Simulation summary

| crystal | space group | system | functional | volume [Å³ per atom] | experiment |
|---|---|---|---|---|---|
| orthorhombic ThPd | Pnma, No. 62 | (001)-plane biaxial strain: +1.5% | r²SCAN | 24.6 | unstrained ThPd (Pnma): volume 24.25 Å³/atom (diffraction) |